First-principles data

We ran DFT-PBE on Mn4FeGe3 in P-31m and found that its net spin moment is 1.63 Bohr magnetons per atom. As measured, Mn0.8Fe0.2Ge0.6 (alloy, P63/mcm) has a saturation moment per atom of 1.312 μB (Sucksmith balance).
We ran rev-vdW-DF2 on WV3Se2Te6 in P3m1 and found that its net spin moment is 0.20 Bohr magnetons per atom.